Formula  Space group  Case  Functional  Remark  Result  experimental value
yavapaiite-type SrGeP2O8  C2/m, no. 12  uniaxially strained by -1% along [010]  HSE06  -  calculated smallest direct gap 6.709 eV  -
LaLuSe3  Pnma, no. 62  -  HSE06  -  calculated smallest direct gap 2.892 eV  -
Sc2InAl3N6  P3m1, no. 156  in the unit cell of Sc2GaAl3N6  HSE06  -  calculated smallest direct gap 3.255 eV  -
Al2O3  P63/mmc, no. 194  P = 12 GPa  rSCAN  -  calculated smallest direct gap 5.719 eV  Al2O3 (sapphire, R-3c) at ambient pressure: band gap = 9.0 eV
AgInGa4S4Se4  P-42m, no. 111  [110], [001] shear strain component = +2.25%  HSE06  -  calculated smallest direct gap 1.673 eV; energy relative to the unstrained cell 0.734 meV/atom; shear stress 0.424 GPa  -
Al2S2Se  Imm2, no. 44  in the unit cell of Ga2S2Se  HISS  -  calculated smallest direct gap 2.494 eV  -
NaLiCdO2  C2/m  +2.25% biaxial strain in the (001) plane  evGW0@r²SCAN  -  calculated smallest direct gap 2.693 eV  -
Cs2SnCl4Br2  I4/mmm, no. 139  -  AM05  -  calculated smallest direct gap 2.249 eV  -
MgAuO2  C2/m  -  DD-RSH-CAM  -  calculated smallest direct gap 2.057 eV  -
Pb2HfTiO6  Imm2, no. 44  P = 4 GPa  HSE06  -  calculated smallest direct gap 3.196 eV  -
GaAl3BAs5  R3m  -  LDA  -  calculated smallest direct gap 0.248 eV  -
Na2PdClBr3  Amm2, no. 38  -  vdW-DF3-opt1  -  calculated smallest direct gap 0.588 eV  -
SnGe3Si6  Imm2, no. 44  (100) in-plane biaxial strain of +3%, no out-of-plane cell relaxation  HSE06  -  calculated smallest direct gap 0.560 eV; energy relative to the unstrained cell 24.41 meV/atom; mean in-plane stress, positive in tension 5.520 GPa  -
Cd3SeTe2  P63mc, no. 186  -  r²SCAN+D4  -  calculated smallest direct gap 0.769 eV  -
ZrTiHf2O8  Immm, no. 71  in the unit cell of ZrTiGe2O8  LDA  -  calculated smallest direct gap 3.197 eV  -
SnGeO4  I-4m2, no. 119  (001) biaxial strain, ε = -0.8%  r²SCANh  -  calculated smallest direct gap 3.579 eV  -
InGa4As2Sb3  Imm2  -1% biaxial strain in the (001) plane  r²SCAN+SOC  doubtful: the gap is so narrow that the bands may be crossed or inverted  calculated smallest direct gap 0.035 eV  -
Rb2SeSO5  P1, no. 1  -  DD-r²SCANH  -  calculated smallest direct gap 7.880 eV  -
Mg2CdZn3Te6  P3m1, no. 156  (0001) biaxial strain, ε = +0.8%  LDA  -  calculated smallest direct gap 1.222 eV  -
YTaN2O  Pmc21, no. 26  -  HLE17  -  calculated smallest direct gap 2.122 eV  YTaN2O (alloy, Pnma): band gap = 2.1 eV (diffuse reflectance)
K2ZnPbO4  P2/m, no. 10  in the unit cell of K2CdPbO4  HSE06  -  calculated smallest direct gap 2.348 eV  -
CaGa2Sb2O7  R32, no. 155  -  GW (G0W0@r²SCAN)  -  calculated smallest direct gap 5.257 eV  -
Cs4BiAsSb4  Fmm2, no. 42  in the unit cell of Fr4BiAsSb4  HSE06  -  calculated smallest direct gap 0.820 eV  -
ZnAsS3  C2/m, no. 12  (001) in-plane biaxial strain of +1.5%, no out-of-plane cell relaxation  DD-r²SCANH  -  calculated smallest direct gap 3.155 eV  -